{"compound": "Cd₃MgS₃Se", "space_group": "Cm, No. 8", "method": "MS1", "hole mass (harmonic mean over directions) [m_e]": 0.420}
{"compound": "orthorhombic InS", "space_group": "Pnnm, No. 58", "system": "Rh dopant on an In site (Rh_In), 6.25% Rh substitution", "method": "PBEsol", "lattice constant a [Å]": 3.953, "lattice constant b [Å]": 11.10, "lattice constant c [Å]": 3.959, "mean distance from the doped site to its 4 nearest neighbours [Å]": 2.374, "change in volume per atom [%]": -5.920}
{"compound": "AgSrSi", "space_group": "I4̄m2, No. 119", "method": "HSE06", "density of states within about 0.4 eV of the Fermi level [states/eV per atom]": 0.482}
{"compound": "In₂Au₃Ag₃", "space_group": "C2, No. 5", "method": "TM", "remark": "doubtful: it includes the strain energy of another functional's geometry", "energy of mixing from Ag3In and Au3In in the I4/mmm structure [meV/atom]": -31.46}
{"compound": "AuLiH₂", "space_group": "R3̄m, No. 166", "method": "HSE06", "mean electron effective mass [electron masses]": 0.12}
{"compound": "CoNi2Al4", "space_group": "R-3m", "method": "PBEsol+DMFT", "largest lasting moment of a d shell in the paramagnet [μB]": 0.082, "largest instantaneous moment of a d shell [μB]": 1.328}
{"compound": "ScNbO4", "space_group": "C2/m", "system": "(110) surface, 11.1 Å film", "method": "HSE12s", "calculated band gap [eV]": 5.34, "experimental value": "bulk ScNbO4 (monoclinic wolframite-type, P2/c): band gap = 4.8 eV (powder, UV-vis diffuse reflectance)"}
{"compound": "VScO₄(010) slab", "space_group": "P2/c, No. 13", "system": "15.6 Å thick film", "method": "MS1", "ionization potential [eV]": 7.79}
{"compound": "stannite-type SnCdCu₂S₄", "system": "Si dopant on a Cu site (Si_Cu), 1 of 8 replaced", "method": "PET-OMAD-S (machine-learned potential)", "substitution energy [eV]": 1.67}
{"compound": "GaAl₅Mn₂", "space_group": "Cmmm, No. 65", "method": "r2SCAN", "mean distance from Ga to its 12 nearest neighbours [Å]": 2.706}
{"compound": "Zn₅AuPd₄", "space_group": "P4/mmm, No. 123", "method": "PET-OMat-S (machine-learned potential)", "bulk modulus [GPa]": 131}
{"compound": "InCs₂Br₃Cl₂", "space_group": "Cm, No. 8", "method": "PBEsol", "remark": "doubtful: two programs disagree under PBEsol", "hole mass (harmonic mean over directions) [m_e]": 1.462}
{"compound": "Ni₅Cr(110) slab", "space_group": "P4/mmm, No. 123", "system": "3.5 Å thick film", "method": "PBEsol", "surface energy [J/m²]": 2.75}
{"compound": "Sn4Si3Ge", "space_group": "P3m1", "method": "PBEsol", "volume [Å³ per atom]": 27.2}
{"compound": "Mo₁₃Nb₃", "space_group": "Pm3̄m, No. 221", "system": "Re dopant on a Mo site (Re_Mo) (site 3 of 4), 1 of 26 replaced", "method": "r2SCAN+SOC", "remark": "doubtful: it includes the strain energy of another functional's geometry", "substitution energy [eV]": -0.08}
{"compound": "AgRbO₂(100) slab", "space_group": "Cmcm, No. 63", "system": "11.6 Å thick film", "method": "PBEsol", "calculated smallest direct gap [eV]": 0.909}